{"compound": "gallium sesquioxide", "space_group": "R-3", "method": "SCAN+rVV10", "theoretical band gap [eV]": 3.40, "measured": "Ga2O3 (C2/m): band gap = 4.85 eV (300 K)"}
{"compound": "TiAgCu", "space_group": "I4mm", "system": "same cell size and shape as ZrAgCu", "method": "PBEsol+SOC", "N(E) within ~0.2 eV of EF [states/eV per atom]": 0.648, "largest on-site spin moment [μ_B]": 0.375, "largest magnitude of the atomic orbital moment μL [μ_B]": 0.003}
{"compound": "CsP3", "space_group": "I4/mcm", "method": "PBEsol", "lowest zone-centre optic mode frequency (negative when imaginary) [cm⁻¹]": 16.58}
{"compound": "Rb2TaMnF6", "space_group": "Fm-3m", "method": "SCAN+rVV10", "average volume per atom [Å³ per atom]": 15.5}
{"compound": "TlAu2Sb", "space_group": "Pm", "method": "HSE06", "theoretical band gap [eV]": 0.00}
{"compound": "ordered MgGe2Te0.5SSe1.5", "space_group": "Cm", "method": "PET-OMAD-S (machine-learned potential)", "Debye temperature from elastic constants [K]": 263.1}
{"compound": "Bi2O3", "space_group": "Fdd2", "method": "PBEsol", "average volume per atom [Å³ per atom]": 23.7, "measured": "Bi2O3 (P-421c): volume = 16.88 Å³/atom (diffraction)"}
{"compound": "TaRhCo", "space_group": "P63/mmc", "system": "+1.5% biaxial strain in the (0001) plane", "method": "HSE06", "N(E) within ~0.2 eV of EF [states/eV per atom]": 0.702, "total energy per atom referenced to zero strain [meV atom⁻¹]": 10.87, "direction-averaged in-plane stress σip (positive for tension) [GPa]": 8.355}